r²SCAN, of the electrons alone, at long wavelengths gives CsSbS2 (C2/c) a refractive index anisotropy (Δn) of 0.714 and a refractive index n of 2.124.
the Bethe-Salpeter equation (on r²SCAN's bands) gives BaCaO2 (P4/mmm) a BSE binding energy of the lowest singlet exciton of 0.429 eV and a singlet–triplet energy gap ΔE_ST of 30.7 meV.
DFT (PBE) predicts that TiNi2Zn2 (I4/mmm) has a volume per atom of 13 Å³ per atom.
DFT (r2SCAN) predicts that MoMn2B4 (Immm) has a largest atom-resolved magnetic moment of 2.21 μ_B, a magnetisation μ_0M of 0.83 T, a modulus of the electron spin polarization P(E_F) of 23 % and a magnetic energy difference ΔE = E_other − E_FM (lowest-energy other order) of 13 meV per magnetic atom.
DFT (r2SCAN) gives Ti2RhB2 (P4/mbm) a volume per atom of 11 Å³ per atom.
r²SCAN+rVV10 predicts that calcite-type NaNO3 has a volume per atom of 12 Å³ per atom. Measurements on it find a volume of 12.48 Å³/atom (293 K, diffraction).
DFT (r2SCAN) gives LiTiAl2 (I4/mmm) a largest atom-resolved magnetic moment of 0.69 μ_B, a magnetisation μ_0M of 0.00 T, a modulus of the electron spin polarization P(E_F) of 0.0 % and a magnetic energy difference ΔE = E_other − E_FM (lowest-energy other order) of -13 meV per magnetic atom.
DFT (r2SCAN) gives LiAlB2O5 (C2/c) a MFP below which phonons contribute 50% of κ_lat at room temperature (r²SCAN, BTE) of 18.9 nm and a 4-phonon to total scattering rate ratio for heat-carrying modes (phonon BTE, r2SCAN, 300 K) of 27 %.
HSE06 with spin-orbit coupling gives Rb2InSbO3 (R3m) a calculated energy band gap of 1.8 eV.
DFT (r2SCAN) predicts that WGeSi (I4mm) has a volume per atom of 14 Å³ per atom.
r²SCAN+rVV10 gives NbO2 (P2_1/c) a static dielectric constant of 29. Measurements on NbO2 (low-temperature phase (distorted rutile), I41/a) find a static permittivity of 28 (in the basal plane, 298 K, IR reflectance oscillator fit).
DFT (r2SCAN) predicts that Sc2TeS2 (Immm) has a formation energy of -1.9 eV/atom.
r²SCAN+rVV10 gives PbTaSe2 (P-6m2) a crystal density of 9.41 g cm⁻³, a ΔE vs. competing phases of -29 meV/atom, a cohesive energy of the solid of 4.98 eV/atom and a DOS(E_F) of 0.43 per eV per atom.
r²SCAN+U gives La2CuFeO6 (R-3) a volume per atom of 12 Å³ per atom.
Boltzmann equation in PET-MAD (on a structure that the potential relaxed and DFT didn't) predicts that Na2InO2F (P63/mmc) (temperature: 300) has a mean free path above which phonons carry half of the heat at room temperature (Boltzmann transport, machine-learned potential) of 10.1 nm.
r²SCAN+rVV10 gives Cs2K8U5O20 (C2/m) (NM calculation) a crystal density of 5.50 g cm⁻³ and a cohesive energy of the solid of 5.61 eV/atom.
DFT (r2SCAN) predicts that SmScO3 (Pnma) has an ε_∞ of 4.47, a min. optical phonon freq. (Γ point) of 88 cm^-1, a maximum phonon frequency ω_max at Γ (with NAC) of 676 cm^-1 and an average frequency of the IR-active modes of 197 cm^-1.
DFT (r2SCAN) predicts that BaGa2SnSe6 (P1) (NM calculation) has a formation energy of -1.0 eV/atom.
DFT (r2SCAN) predicts that LaAu2In2 (P4/nmm) has a formation energy of -0.7 eV/atom.
HSE06+D3 predicts that CuSi2P3 (Cmc2_1) has a calculated smallest valence-to-conduction band separation at the same k-point of 1.66 eV, a crystal density of 3.40 g cm⁻³ and a ΔE vs. competing phases of 9 meV/atom.
rev-vdW-DF2 predicts that CdZnOF2 (C2) has a calculated smallest valence-to-conduction band separation at the same k-point of 0.70 eV.
r²SCAN+rVV10 predicts that K2PdPt2Se4 (Fmmm) has a volume per atom of 26 Å³ per atom.
hybrid DFT (HSE06) predicts that MoRuGe (F-43m) has a calculated smallest valence-to-conduction band separation at the same k-point of 0.82 eV.
G0W0@r²SCAN (without spin-orbit coupling, for such light atoms) predicts that B2O3 (Fdd2) has a calculated G0W0+SOC direct band gap of 9.76 eV and a calculated offset of the smallest direct gap above the band gap in G0W0 with SOC of 0.19 eV.